Calculated properties

Calculations on InKTe₂ (space group I4/mcm, no. 140) with LDA yield a harmonic mean of the directional hole effective masses of 0.571 m₀.
With PET-OMAD-S (machine-learned potential), we obtain for hexagonal diamond Si (space group P6₃/mmc, no. 194) a S-wave velocity of the polycrystalline material of 4.625 km s⁻¹ and a Debye temperature from elastic constants of 563.3 K. Experimentally, Si (Fd-3m) has a transverse speed of sound of 5.34 km/s. Experimentally, Si (cubic, Fd-3m) has a Debye temperature of 645 K (single crystal).
With GGA-PBEsol, we obtain for Ge₅C (space group I4̄m2, no. 119) a ρ of 5.530 g cm⁻³, a nearest-neighbor distance averaged over all atoms of 2.264 Å, a lattice constant a of 3.739 Å, a lattice parameter c of 16.12 Å and an average distance from the C site to its 4 nearest neighbors of 2.141 Å.
With GGA-PBEsol, we obtain for antiperovskite K₃BrO a Poisson's ratio from the Hill-averaged bulk and shear moduli of 0.235, a longitudinal acoustic velocity (polycrystalline average) of 3.985 km s⁻¹, a S-wave velocity of the polycrystalline material of 2.344 km s⁻¹ and a Debye temperature from elastic constants of 255.6 K.
With GGA-PBEsol, we obtain for CdZnSSe (space group P3m1) a VRH shear modulus G of 21.03 GPa, an aggregate Young's modulus Y (VRH) of 56.52 GPa, a C11 of 84.72 GPa, a C12 of 45.75 GPa and a C13 of 41.92 GPa.
With GGA-PBEsol, we obtain for anatase-type ZrO2 (space group I41/amd) a lattice constant a of 4.001 Å, a lattice parameter c of 10.66 Å, a ρ of 4.796 g cm⁻³, a nearest-neighbor distance averaged over all atoms of 2.067 Å and a mean Zr–neighbor distance (6 nearest neighbors) of 2.093 Å. Experimentally, ZrO2 (baddeleyite, P21/c) has a density of 5.69 g/cm³ (specific gravity of pigment).
Calculations on AuI (space group F4̄3m, no. 216) with r²SCAN (remark: doubtful) yield a nearest-neighbor distance averaged over all atoms of 2.795 Å, a lattice constant a of 6.455 Å and an average distance from the Au site to its 4 nearest neighbors of 2.795 Å.
With PBE+D3(BJ), we obtain for BeO (space group F-43m) a calculated direct gap Eg,dir of 7.615 eV. As measured, BeO (P63mc) has a band gap of 10.6 eV.
Calculations on SnPb₂S₂Se (space group I4/mmm, no. 139) (-0.75% biaxial strain in the (001) plane) with LDA yield an atomic volume of 24.5 Å³/atom.
Calculations on RuSe2 (space group P42/mnm) with GGA-PBE yield a ΔHf of -0.14 eV/atom. When RuSe2 (Pa-3) is measured, the formation enthalpy is -170.55 kJ/mol.
With r²SCAN, we obtain for half-Heusler HfNiSn (space group F-43m) (at 4 GPa) an atomic volume of 18.1 Å³/atom. Experimentally, HfNiSn (F-43m) at ambient pressure has a volume of 18.76 Å³/atom (diffraction).
With GW (G0W0 from PBEsol), we obtain for Li₂O (space group Fm3̄m, no. 225) (-2% biaxial strain in the (001) plane) a calculated band-gap energy of 7.44 eV. In the lab, unstrained Li2O (Fm-3m) shows a band gap of 8.0 eV.
With LDA, we obtain for BiAgS₂ (space group R3̄m, no. 166) (remark: doubtful: it includes the strain energy of another functional's geometry) a ΔHf of -0.32 eV/atom. Measurements on BiAgS2 (phase not stated) find a formation enthalpy of -118.6 kJ/mol (298 K, EMF).
Calculations on Ti₂HfC₃ (space group P3̄m1, no. 164) with PET-OMat-S (machine-learned potential) yield a compression modulus of 243 GPa.
Calculations on CsCl-type SiRu (space group Pm3̄m, no. 221) with LDA yield an electronic density of states near the Fermi level (within about 0.2 eV) of 0.144 states/eV per atom, a VRH shear modulus G of 121.0 GPa, an aggregate Young's modulus Y (VRH) of 318.1 GPa, a C11 of 552.4 GPa, a C12 of 153.2 GPa and a C44 of 85.45 GPa.
With GGA-PBEsol, we obtain for TaMoN (space group P3m1) (on the lattice of HfMoN) a nearest-neighbor distance averaged over all atoms of 2.152 Å and an average distance from the Ta site to its 3 nearest neighbors of 2.165 Å.
Calculations on YAlN2 (space group P3m1) (-1% biaxial strain in the (0001) plane) with HSE06@PBE yield a calculated direct gap Eg,dir of 3.795 eV.
With GGA-PBEsol, we obtain for zinc-blende LiI (remark: without LO-TO splitting) a highest optical phonon frequency at Γ of 270 cm^-1. In the lab, LiI (Fm-3m) shows a highest zone-centre phonon of 144 cm⁻¹ (film, far-infrared transmission).
With GGA-PBEsol, we obtain for L12 Pt3In (space group Pm-3m) (-1% biaxial strain in the (001) plane) a ρ of 18.41 g cm⁻³, a nearest-neighbor distance averaged over all atoms of 2.795 Å, a shortest bond length from In to its first coordination sphere of 2.795 Å, a largest In–ligand distance in the first coordination shell of 2.827 Å and an εzz (z normal to the (001) plane) of 1.229 %. When unstrained Pt3In (yixunite, Pm-3m) is measured, the density is 18.33 g/cm³.
Calculations on ordered Sc₀.₅Al₀.₅N (space group P4/nmm, no. 129) with GGA-PBEsol yield a lowest zone-center optical phonon frequency (negative if imaginary) of 164.8 cm^-1.
Calculations on B1 RbH with GGA-PBEsol yield a compression modulus of 12 GPa. When it is measured, the bulk modulus is 10 GPa (powder, high-pressure X-ray diffraction).
With r²SCAN, we obtain for AlNbN₂ (space group P3m1, no. 156) (on the lattice of WAlN2) a nearest-neighbor distance averaged over all atoms of 1.889 Å and an average distance from the Nb site to its 4 nearest neighbors of 2.086 Å.
With GW (G0W0 from PBE), we obtain for InNaSe₂ (space group R3̄m, no. 166) a calculated band-gap energy of 1.90 eV.
Calculations on rutile SnO2 (space group P42/mnm) (-0.8% biaxial strain in the (001) plane) with GGA-PBEsol yield an εzz (z normal to the (001) plane) of 0.590 %.